Simulation summary

Measurements on bulk YNbO4 (C2/c) find a band gap of 4.1 eV (powder, absorption edge and luminescence excitation). Within LDA, the (001) face of YNbO4 (yttrium niobate) in P2/c (5.3 Å film) is found to have a calculated band-gap energy of 3.98 eV.